First-principles data

[hybrid DFT (HSE06)] tetragonal AlTa₅W₄ (space group P4/mmm), (110) surface, 9.2 Å film (remark: doubtful): density of states within about 0.2 eV of the Fermi energy = 0.521 states/eV per atom
[DFT (LDA)] chalcopyrite-type zinc silicon phosphide: bulk modulus B0 = 98 GPa; vs expt.: bulk modulus 97.5 GPa (powder)
[vdW-DF2] tetragonal CoHfInTi (space group P4mm), (110) surface, 8.4 Å film: net magnetic moment μ = 0.00 μB/atom
[hybrid DFT (HSE06)] tetragonal Fe₄NiPd₄ (space group I4/mmm), (100) surface, 8.0 Å film: largest on-site spin moment = 3.476 μ_B
[DFT (r2SCAN)] tetragonal PdTa (space group P4/nmm), (110) surface, 9.3 Å film: electron work function = 4.56 eV
[PET-OMat-S (machine-learned potential)] Ni7Au2 (space group P-31m), neutral Ni vacancy (next to 6 Au and 6 Ni), 27-atom cell, Au-rich: formation energy = 0.79 eV
[hybrid DFT (HSE06)] tetragonal Ag₂RhZr (space group I4/mmm), (100) surface, 5.7 Å film: density of states within about 0.2 eV of the Fermi energy = 0.432 states/eV per atom
[PET-OMAD-S (machine-learned potential)] K2S3 (space group Cmc21): V/N = 26.1 Å³ per atom; vs expt.: volume 27.08 Å³/atom (diffraction)
[DFT-PBEsol] Ag2AuIn (space group Fm-3m): calculated bandgap = 0.00 eV
[hybrid DFT (HSE06)] rhombohedral BiFe₂NaO₆ (space group R3), neutral vacant Bi site, 40-atom cell, from the pure elements (remark: doubtful: it includes the strain energy of another functional's geometry): formation energy = 7.10 eV
[SevenNet-0 (machine-learned potential)] Ta3Nb4Mn (space group P4/mmm): lowest optical-branch frequency at the BZ center (negative for an imaginary mode) = 38.44 cm^-1
[DFT-PBEsol] tetragonal ordered Mg₀.₅Zn₀.₅Zr₂ (space group P4/mmm), (110) surface, 6.6 Å film: average nearest-neighbor distance = 2.887 Å, distance between the top and bottom atomic planes of the slab = 4.707 Å, minimum interatomic distance = 2.767 Å